BeGeP2 (space group P3m1) was studied in PET-OMAD-S (machine-learned potential), where its cell volume per atom equals 17.3 Å³ per atom.

the hafnium carbide HfC (space group P3m1) was studied in PBE, where its cell volume per atom equals 16.4 Å³ per atom.

Within PBE, the zirconium niobium carbide Zr$_3$NbC$_4$ (space group R$\bar{3}$m) (-0.5% biaxial strain in the (0001) plane) is found to have a cell volume per atom of 12.5 Å³ per atom.

Within SCAN, vacancy-ordered double perovskite Rb2SnCl6 (space group Fm-3m) is found to have a cell volume per atom of 28.7 Å³ per atom. Measurements on Rb2SnCl6 (Fm-3m) find a volume of 28.94 Å³/atom (diffraction).